We ran PBE on ordered Mg₀.₂Hg₀.₈Te [#119] and found that its mean atomic volume is 37 A^3/atom.
When Ta₂NbN₃ [#44] (uniaxial strain ε = +2.4% along [001]) is calculated with PET-OMat-S (machine-learned potential), the mean atomic volume is 11 A^3/atom.
When ZnAl2O4 spinel [Fd-3m] is calculated with SevenNet-l3i5 (machine-learned potential), the mean atomic volume is 10 A^3/atom. Measurements on ZnAl2O4 (Fd-3m) find a volume of 9.44 Å³/atom (diffraction).
We ran MACE-MPA-0 (machine-learned potential) on potassium telluride (K₂Te) [#225] (biaxially strained by +1% in the (110) plane) and found that its mean atomic volume is 47 A^3/atom. Measurements on unstrained K2Te (Fm-3m) find a volume of 45.15 Å³/atom (diffraction).
When dhcp Pd [P63/mmc] (+3% biaxial strain in the (0001) plane) is calculated with MEAM (force field), the mean atomic volume is 15 A^3/atom. In experiments on unstrained Pd (Fm-3m), the volume is 14.75 Å³/atom (diffraction).
When CuTlSSe [#25] is calculated with r2SCAN, the mean atomic volume is 24 A^3/atom.
When hexagonal germanium dioxide is calculated with PBE, the mean atomic volume is 14 A^3/atom. Experimentally, it has a volume of 13.53 Å³/atom (diffraction).
When ZrSi₄CGe₄ [#160] is calculated with rev-vdW-DF2, the mean atomic volume is 20 A^3/atom.
We ran MACE-MPA-0 (machine-learned potential) on CdSnGe₂O₇ [#5] (uniaxial strain ε = +2% along [100]) and found that its mean atomic volume is 13 A^3/atom.
We ran CHGNet 0.3.0 (machine-learned potential) on CaPbTi₂O₆ [#123] and found that its mean atomic volume is 12 A^3/atom.
We ran PET-OMat-S (machine-learned potential) on BiLaO3 [R3c] and found that its mean atomic volume is 18 A^3/atom.
When HfZrSe4 [P-4m2] is calculated with PBE, the mean atomic volume is 24 A^3/atom.